* tetragonal Ti2LaKO6 (#121), -1% [001] uniaxial strain: PBEsol+U strain energy Es 1.027 meV per atom, uniaxial stress (tension positive) -2.821 GPa
* rock-salt cadmium sulphide: MACE-MPA-0 (machine-learned potential) ΘD (elastic) 279.3 K [expt.: CdS (P63mc): Debye temperature 215 K (from elastic constants, low-temperature limit, T = 0)]
* tetragonal Au2PbO4 (#88): DFT-PBEsol mean atomic volume 14.3 A^3/atom
* hexagonal close-packed silver, +3% (0001) biaxial strain: PBE+D3(BJ) mean atomic volume 17.6 A^3/atom [expt.: unstrained Ag (P63/mmc): volume 17.81 Å³/atom (diffraction)]